Calculated properties

## MgGe(BO3)2 [P2/c]
DFT (r2SCAN) results
net magnetic moment: 0.00 μB/atom

## thortveitite-type cobalt(II) pyrophosphate
r2SCAN+U results
volume: 10.8 Å³/atom
experiment: volume = 11.36 Å³/atom (298 K, diffraction)

## KAgNiF6 [F-43m]
r2SCAN+U results
volume: 14.5 Å³/atom

## K3Cu3As2 [R-3m]
hybrid DFT (HSE06) results
calculated band gap: 2.06 eV